## ordered Mg₁.₅Cd₁.₅Ag (space group No. 189)
r2SCAN results
volume: 20 Å3/atom

## ZrVW (space group No. 74)
r2SCAN results
modulus of rigidity: 49 GPa
Young's modulus: 136 GPa

## Bi₃AsTe₆ (space group No. 160)
HSE06 results
computed energy band gap: 0.7 eV

## Y₂Se₂S (space group No. 71)
HSE06 results
computed energy band gap: 1.9 eV

## KCu₂VSe₄ (space group No. 40)
r2SCAN results
bulk modulus K: 24 GPa

## BaGe4O9 (space group C2)
HSE06 results
ΔEf: -2.0 eV atom⁻¹

## D022 TiAl3 (space group I4/mmm), face: (1 1 2), rich: Al
r2SCAN results
γ_(112) (most stable termination, Al-rich limit): 1.20 J/m²
(112) work function (most stable termination, Al-rich limit): 4.07 eV

## ZnSb2O6 (space group P42/mnm)
HSE06 results
computed energy band gap: 2.9 eV
lab value: band gap = 3.35 eV (powder, UV-vis diffuse reflectance)

## (100)-oriented Li₂BaSnTe₄ surface (space group No. 121)
RPBE results
remark: relaxed again to a volume 9% larger than its try's
hydrogen adsorption energy calculated with the RPBE functional: 0.90 eV

## SrPt2Zn4 (space group P42/mnm), (221) surface
r2SCAN results
specific surface energy: 1.1 J/m²

## (101̄0)-oriented Ti₂SiC surface (space group No. 194)
r2SCAN results
workfunction: 4.1 eV

## NbSn (space group No. 198)
r2SCAN results
volume: 20 Å3/atom

## TiAuAl₂ (space group No. 123)
r2SCAN results
mass density: 7.72 g/cc
energy relative to competing phases: 154 meV/atom
atomisation energy per atom: 4.21 eV atom⁻¹
electronic density of states at the Fermi level N(EF): 0.60 per eV per atom

## Cs₂Cd₂S₃ (space group No. 12)
HSE06+D3 results
computed direct gap Eg^dir: 2.55 eV
computed energy gap including spin-orbit interaction: 2.54 eV
mass density: 4.65 g/cc
energy relative to competing phases: 26 meV/atom

## Cu2S (space group P43212)
r2SCAN results
net magnetization: 0.0 μB per atom

## (001)-oriented Nb₅Mo surface (space group No. 12)
r2SCAN results
specific surface energy: 2.6 J/m²